{"formula": "lutetium pyrosilicate", "sg": "C2/m", "xc": "DD-RSH-CAM", "theoretical VBM–CBM gap [eV]": 8.48, "measured": "optical gap = 7.15 eV (10 K, exciton peak in synchrotron VUV luminescence excitation)"}
{"formula": "RhZn intermetallic", "case": "(110)-cut slab, thickness of about 10 Å, with substitution of the outermost Rh by Ag", "xc": "PBEsol", "nearest-neighbor distance averaged over all atoms [angstrom]": 2.560, "thickness between the outermost atoms [angstrom]": 8.587, "distance from a substituted site to the nearest host atom in the film [angstrom]": 2.575}
{"formula": "lead tin sulfide (Pb₄SnS₅)", "sg": "R3̄m", "case": "(112̄0) slab, 6.2 Å slab", "xc": "PBEsol", "ionization potential [eV]": 4.29}
{"formula": "LuAlH4F2", "sg": "I4/mmm", "xc": "r2SCAN", "remark": "doubtful", "harmonic mean of the directional hole effective masses [m₀]": 0.699}